palmierite-type Sr3P2O8, F incorporated on the O sublattice (F(O)) (2-fold site), 3.12% F
functional: HSE06@PBE
calculated largest energy gap near the Fermi level: 3.053 eV
calculated HOMO-LUMO gap: 2.751 eV
net μ_spin per cell: 1 Bohr magnetons
maximum local spin moment: 0.277 Bohr magnetons

Y2Sc2InN5 in I4/mmm
functional: WC
calculated largest energy gap near the Fermi level: 0.250 eV
calculated HOMO-LUMO gap: 0.250 eV

tetragonal TiZn2O4, Au incorporated on the Zn sublattice (Au(Zn)) (6-fold site), 1 in 8
functional: LDA+U
calculated largest energy gap near the Fermi level: 0.705 eV
calculated HOMO-LUMO gap: 0.000 eV
expt.: undoped TiZn2O4 (cubic inverse spinel, Fd-3m): optical gap = 3.44 eV (direct Tauc plot, phase assigned within multiphase powder, diffuse reflectance Tauc plot)

NaSb3F10 in P6_3, As incorporated on the Sb sublattice (As(Sb)), 1 in 6
functional: HSE06@PBE
calculated largest energy gap near the Fermi level: 6.208 eV
calculated HOMO-LUMO gap: 6.208 eV
expt.: undoped NaSb3F10 (P63): band gap = 5.0 eV